- rhombohedral nickel orthotellurate [R3]: DFT (r2SCAN) (remark: doubtful: it includes the strain energy of another functional's geometry) ΔH_f -1.2 eV atom⁻¹ [measured: formation enthalpy = -1265 kJ/mol, or -1.311 eV/atom (powder, 298 K, transpiration vapour pressure)]
- monoclinic BaZrSb₆ [C2/m]: DFT-PBE cell parameter a 15.27 Å, b lattice parameter 4.305 Å, unit cell dimension c 9.624 Å, density 6.153 g cm⁻³, mean distance to the closest neighbouring atom 2.983 Å, conventional unit-cell parameter β 125.1 degrees
- cubic La₂CoSnO₆ [Fm-3m], pressurized to 10 GPa: DFT-PBEsol electronic density of states near the Fermi level (within about 0.2 eV) 0.154 states/eV per atom, maximum spin magnetic moment on a single atom 0.001 Bohr magnetons
- chalcopyrite cadmium tin arsenide: PET-OMat-S (machine-learned potential) Hill-averaged shear modulus G_H 19.10 GPa, aggregate Young's modulus Y (VRH) 49.82 GPa, elastic constant C11 57.18 GPa, elastic constant C12 33.75 GPa, elastic constant C13 35.17 GPa, elastic constant C33 58.39 GPa [measured: Young's modulus = 75 GPa]
- tetragonal Li₂MgCo [P-42m]: DFT-PBE cell parameter a 5.923 Å, unit cell dimension c 7.014 Å
- tetragonal Sr₂InPO₆ [P4/mmm]: AM05 harmonic mean of the directional hole effective masses 0.617 m_0
- orthorhombic ordered AlSb₀.₂₅As₀.₇₅ [Pmm2]: DFT-PBEsol Hill-averaged shear modulus G_H 36.12 GPa, aggregate Young's modulus Y (VRH) 91.75 GPa, VRH Poisson's ratio 0.270, Vickers hardness (empirical model) 5.455 GPa, v_L (polycrystal) 5.447 km s⁻¹
- tetragonal Ag₂MnGeS₄ [I-42m]: PET-OMat-S (machine-learned potential) (remark: not the ground state; without LO-TO splitting) highest phonon wavenumber at q = 0 (without LO–TO splitting) 385 cm^-1
- tetragonal Rb₄FeSbCl₁₂ [P4/mmm], -3% biaxial strain in (001), no Poisson relaxation: DFT-PBE electronic density of states near the Fermi level (within about 0.4 eV) 0.212 states/eV per atom, spin polarization near the Fermi level 30.36 %, maximum spin magnetic moment on a single atom 3.840 Bohr magnetons, energy relative to the unstrained structure 5.193 meV per atom, mean biaxial stress (tension positive) -0.782 GPa
- W4SeTe7 [Pm], +3% biaxial strain in the (001) plane: PBE+D3(BJ) electronic density of states near the Fermi level (within about 0.4 eV) 0.326 states/eV per atom, energy relative to the unstrained structure 22.05 meV per atom, mean biaxial stress (tension positive) 4.798 GPa
- LaRh3 [R-3m], +2% uniaxial strain along [11-20], other dimensions held: DFT-PBEsol electronic density of states near the Fermi level (within about 0.4 eV) 0.966 states/eV per atom, energy relative to the unstrained structure 4.543 meV per atom, stress along the uniaxial loading direction (positive for tension) 4.516 GPa
- tetragonal Sr₂NbTiO₆ [P4/mmm], ε_[001] = +2%, uniaxial: DFT-PBE cell parameter a 3.987 Å, unit cell dimension c 8.171 Å, density 5.267 g cm⁻³, mean distance to the closest neighbouring atom 2.155 Å, shortest Ti nearest-neighbour distance 1.994 Å, distance from Ti to its farthest first-shell neighbor 2.037 Å
- tetragonal PZT 50/50 [P4/mmm]: DFT (r2SCAN) harmonic mean of the directional hole effective masses 0.471 m_0
- gallium selenide, 2D sheet, biaxial in-plane strain ε = -1%: HSE06@PBE E_vac − E_VBM 6.4 eV
- cubic TaMnNiAl [F-43m]: RPBE V/N 14 Å3/atom
- rhombohedral CdMnSe₂ [R3m]: PET-OMat-S (machine-learned potential) ΔH_f -0.5 eV atom⁻¹
- orthorhombic BaSrHf₂O₆ [Cmmm]: SevenNet-0 (machine-learned potential) ΔH_f -3.4 eV atom⁻¹
- Sc3In2N5 [R-3m]: DFT-PBEsol harmonic mean of the directional hole effective masses 0.400 m_0
- orthorhombic AgSb₂Au [Cmmm]: DFT (LDA) V/N 22 Å3/atom
- rhombohedral InNbS₄ [R-3m]: DFT-PBE (remark: doubtful: it includes the strain energy of another functional's geometry) ΔH_f -0.5 eV atom⁻¹
- Sn4SSeTe6 [Pm]: rev-vdW-DF2 ΔH_f -0.2 eV atom⁻¹
- hexagonal Pd₄In [P-6m2]: PET-OMat-S (machine-learned potential) V/N 17 Å3/atom
- HfGeTe4 [Cmc21], +1.5% biaxial strain in the (010) plane, other dimensions held: PBE+D3(BJ) (remark: doubtful: the gap is so narrow that the bands may be inverted) harmonic mean of the directional hole effective masses 0.339 m_0
- orthorhombic Fe₃Co₄Pd₅ [Pmmm], cell parameters taken from Fe₃Co₄Ni₅: DFT (LDA) net magnetic moment μ 1.3 μ_B/atom